We ran r²SCAN on Cu2CsCl3 in Cmcm ((001) in-plane biaxial strain of +4.5%) and found that its E_strained − E_unstrained is 3.980 meV per atom and its mean in-plane normal stress in the tension-positive convention is 0.641 GPa.
We ran PBE on B3Al2Sb5 in I-4m2 ((001) plane strained biaxially by +1%, remaining dimensions unchanged) and found that its E_strained − E_unstrained is 2.238 meV per atom and its mean in-plane normal stress in the tension-positive convention is 1.553 GPa.
We ran PBEsol on SiGe in Pmma (+1% biaxial strain in the (010) plane) (remark: without LO-TO splitting) and found that its highest optical phonon frequency at Γ is 466 cm⁻¹. Experiment gives Si0.5Ge0.5 (diamond-type random alloy, Fd-3m) a highest zone-centre phonon of 490 cm⁻¹ (film, 300 K, Raman scattering).
We ran PBE+D4 on Si2P2O in Cmc2_1 ((001) in-plane biaxial strain of -1%) and found that its cell volume per atom is 17.1 Å³ per atom.